{"formula": "FrKAg₂Te₂", "sg": "P3̄m1", "xc": "DFT-HSE06", "volume [Å³ per atom]": 35.9}
{"formula": "Nb2Ti2MoWCo2", "sg": "P4mm", "case": "1 + 1 superlattice", "xc": "PET-OMat-S (machine-learned potential)", "volume [Å³ per atom]": 15.2}
{"formula": "TaMoIrRh", "sg": "Pmmm", "xc": "r²SCAN+rVV10", "volume [Å³ per atom]": 15.0}
{"formula": "Co4Ni", "sg": "Immm", "xc": "DFT-PBEsol", "volume [Å³ per atom]": 10.4}
{"formula": "WCo", "sg": "Pmma", "xc": "PET-OMat-S (machine-learned potential)", "volume [Å³ per atom]": 13.2}
{"formula": "Ni₂ZnHgGa₂", "sg": "P4̄m2", "case": "2 + 2 superlattice", "xc": "DFT-r2SCAN", "volume [Å³ per atom]": 16.0}
{"formula": "Cd2Ti4SiC", "sg": "P2/c", "case": "2 + 2 superlattice", "xc": "PET-OMAD-S (machine-learned potential)", "remark": "doubtful: it relaxed to a cell whose proportions differ from the given one's by over 8%", "volume [Å³ per atom]": 16.4}
{"formula": "MnIrPt₂", "sg": "P4/mmm", "xc": "DFT-PBEsol", "remark": "not the ground state", "volume [Å³ per atom]": 14.1}
{"formula": "CuNi", "sg": "P6̄m2", "case": "1 + 1 superlattice", "xc": "EAM (force field)", "volume [Å³ per atom]": 11.5}
{"formula": "hcp Ta", "sg": "P6₃/mmc", "observed": "Ta (P-421m): volume = 18.34 Å³/atom (diffraction)", "xc": "vdW-DF-C09", "volume [Å³ per atom]": 18.2}
{"formula": "Pd₂AgAl", "sg": "P4/mmm", "xc": "DFT-r2SCAN", "volume [Å³ per atom]": 15.1}
{"formula": "NbW₃", "sg": "Immm", "xc": "DFT-HSE06", "volume [Å³ per atom]": 16.2}